Compound, Space group, System, measured, Theory, Remark, Result
ScInN2, R-3m, "(11-20) surface, 8.2 Å film", -, r²SCAN, -, γ_surf 2.38 J/m²
Pd2LiBi, "Fm-3m, #225", "(110) surface plane, film thickness 9.1 Å", -, PBE, doubtful: it includes the strain energy of another functional's geometry, γ_surf 0.60 J/m²
VAsBr, "P3m1, #156", -, -, LDA, -, density of electronic states g(E) within roughly 0.2 eV on either side of the Fermi level 0.790 states/eV per atom; average Fermi velocity 2.181 10⁵ m/s; spin polarisation near the Fermi level 23.13 %; highest spin magnetic moment among all atomic sites 0.750 μB
Mg5CdO6, "C2/m, #12", "(100) surface plane, film thickness 9.2 Å", -, PBE+D3, doubtful: it includes the strain energy of another functional's geometry, γ_surf 2.72 J/m²
delafossite copper scandium oxide, "R-3m, #166", -, "a = 3.223, c = 17.071 Å (3-layer polytype, powder X-ray diffraction)", PBEsol, -, lattice parameter a 3.201 Å; cell length c 16.96 Å
Sb2Te3, Immm, "(100) surface, 6.5 Å film", -, PBEsol, doubtful, density of electronic states g(E) within roughly 0.2 eV on either side of the Fermi level 0.399 states/eV per atom
zinc-blende ZnSe, -, "(110) surface plane, film thickness 6.1 Å", ionisation energy 6.82 eV ((110) face), HSE06@PBE, -, ionisation energy 6.41 eV
Ta2O5, -, "(010) film, about 13 Å thick, with Se for the outermost O", -, PBEsol, -, density of electronic states g(E) within roughly 0.2 eV on either side of the Fermi level 0.380 states/eV per atom